crystal; symmetry; case; experimental value; functional; remark; result
MgLa₂Pt₃Sn₄; No. 115; neutral La vacancy defect, 30-atom cell; -; DFT-PBEsol; -; DOS near E_F (about ±0.4 eV) 0.485 states/eV per atom
CaSc4Ga5; P4/mmm; -; -; DFT-r2SCAN; -; volume 19.6 Å³/atom
Ru₃Co₅; No. 35; -; -; OFR2; -; "DOS near E_F (about ±0.4 eV) 1.253 states/eV per atom; spin polarization near E_F -4.31 %; maximum local spin moment 1.467 μ_B"
Ba2LaRuO6; P-1; -; ordered moment = 1.96 μB (powder, for Ru, neutron diffraction); DFT-HSE06; not the ground state; "calculated width of the largest electronic gap close to E_F 2.232 eV; calculated energy gap between occupied and unoccupied states 2.232 eV; maximum local spin moment 1.902 μ_B"
BaAg4Zn; P-6m2; -; -; DFT-r2SCAN; -; "DOS near E_F (about ±0.4 eV) 0.382 states/eV per atom; isotropic shear modulus μ (Hill approximation) 21.96 GPa; Hill-averaged Young's modulus 58.99 GPa; elastic stiffness coefficient c11 89.46 GPa; elastic stiffness coefficient c12 43.85 GPa; elastic stiffness coefficient c13 49.35 GPa"
K₄Cu₂SbBi; No. 38; Se substituting for Sb, 1 in 4; -; r2SCAN+rVV10; doubtful; "net magnetic moment of the simulation cell (spin only) 0.499 μ_B; maximum local spin moment 0.012 μ_B"
Zr₈Ni; No. 139; -; -; DFT-HSE06; -; calculated energy gap 0.00 eV
YNi₄Sb₂; No. 136; -; -; PET-OMat-S (machine-learned potential); -; "elastic stiffness coefficient c44 50.55 GPa; ν_VRH 0.347; longitudinal sound speed in the polycrystalline material 4.646 km/s; transverse elastic wave velocity in the polycrystal 2.250 km/s; elastic Debye temperature θ_D 296.6 K"
ordered Cs₀.₅Rb₀.₅MgP; No. 99; -; -; TPSS; doubtful; direction-averaged hole mass m_h (harmonic mean) 0.782 m0
HfWRuC; No. 187; neutral W vacancy defect, 32-atom cell, from the pure elements; -; DFT-PBEsol; -; E_f 3.94 eV
La2Cu3GaGe4; P-4m2; -; -; DFT-HSE06; -; DOS near E_F (about ±0.4 eV) 0.196 states/eV per atom
Pt₄NiAu(110) slab; No. 123; 7.8 Å film; -; r2SCAN+rVV10; -; magnetic moment per atom 0.32 μ_B/atom
ordered Sn₀.₃₇₅Ge₀.₀₆₂₅Si₀.₅₆₂₅; No. 8; neutral Si vacancy defect (site 7 of 9), 48-atom cell, from the pure elements; -; DFT (LDA); doubtful: it includes the strain energy of another functional's geometry; E_f 0.62 eV
TaMoO4; I41md; (110) surface, 4.9 Å film; -; DFT-r2SCAN; -; "mean nearest-neighbor separation 1.899 Å; slab thickness d between the centres of the outermost atoms 4.522 Å; minimum distance between any two atoms 1.828 Å"
Zr₃S; No. 63; Cl substituting for S, 1 in 6; -; DFT-r2SCAN; -; "unit cell dimension a 3.631 Å; lattice parameter b 10.16 Å; c-axis length 8.515 Å; average nearest-neighbor distance at the 9-coordinate dopant site 2.814 Å; change in cell volume per atom 0.383 %"
Sr2MgAu3Ga4; P-4m2; -; -; DFT-PBEsol; -; "unit cell dimension a 4.390 Å; c-axis length 11.03 Å"
ordered AlP₀.₈Sb₀.₂; No. 160; Se substituting for P (site 1 of 4), 1 in 12; -; DFT-r2SCAN; -; "unit cell dimension a 3.980 Å; c-axis length 48.69 Å; average nearest-neighbor distance at the 4-coordinate dopant site 2.551 Å; change in cell volume per atom 0.555 %"
LiBaBi(11-20) slab; No. 194; 5.0 Å film; -; DFT-HSE06; -; "mean nearest-neighbor separation 2.963 Å; slab thickness d between the centres of the outermost atoms 2.696 Å; minimum distance between any two atoms 2.696 Å"
GdNiAl(10-10) slab; No. 189; 17.7 Å film; -; HISS; -; "DOS near E_F (about ±0.2 eV) 0.495 states/eV per atom; spin polarization near E_F 19.02 %; maximum local spin moment 7.277 μ_B"
IrSiTe(010) slab; No. 14; 6.3 Å film; -; DFT-r2SCAN; -; CBM depth below vacuum 4.68 eV
CsBrF₆(11-20) slab; No. 166; 14.4 Å film; -; r2SCAN-L; -; CBM depth below vacuum 4.35 eV
Ca₃LaPd₄; No. 123; Sr substituting for La, 1 in 4; -; DFT-r2SCAN; -; substitutional energy 0.52 eV
ordered Sc₀.₅In₁.₅ZnN; No. 38; -; -; DFT-r2SCAN; -; E_form -0.22 eV/atom
Y₃Bi₂S(10-10) slab; No. 164; 14.6 Å film; -; DFT-HSE06; doubtful; DOS near E_F (about ±0.2 eV) 0.331 states/eV per atom